Crystal	Symmetry	System	Method	Remark	Theoretical band gap [eV]	measured
Sr3SiO5	#140	-	HSE06	-	5.6	-
NiO(OH)	Cm	-	r2SCANh	-	1.1	NiO(OH) (phase not stated): optical gap 1.75 eV (approximate, n-type, charged electrode material, optical absorption)
Ba4Ag4Si2Te9	#55	-	HSE06	-	1.0	-
hexagonal WSi2	-	non-spin-polarized	r2SCAN+rVV10	-	0.1	WSi2 (hexagonal, P6222): band gap 0.4 eV (film, resistivity vs temperature)
NeTa54	#115	non-spin-polarized	r2SCAN	-	0.0	-
trechmannite (AgAsS2)	-	-	DD-RSH-CAM with spin-orbit coupling	-	2.4	AgAsS2 (C2/c): band gap 1.95 eV (powder, diffuse reflectance absorption edge)
Ba3SrSnO6	#167	-	HSE06	-	4.6	-
MgInF5	C2/c	-	HSE06	-	7.1	-
K2HfTe3	P21/m	-	HSE06	-	1.3	-
Ba4CoNbO8	#65	-	r2SCAN	-	1.1	-
K2NiF4-type Rb2MgF4	I4/mmm	-	HSE06	-	8.7	-
ZnIn4P4S	R3m	-	HSE06	-	1.3	-
Bi2Ge2S5	#164	-	r2SCAN	-	0.8	-
ScInO3	#148	-	G0W0 with spin-orbit coupling	-	5.3	-
HoGeSi	#63	-	r2SCAN	4f levels left out	0.0	-
ordered Hg0.5Zn0.5Te	#115	-	PBEsol	without spin-orbit coupling	0.1	-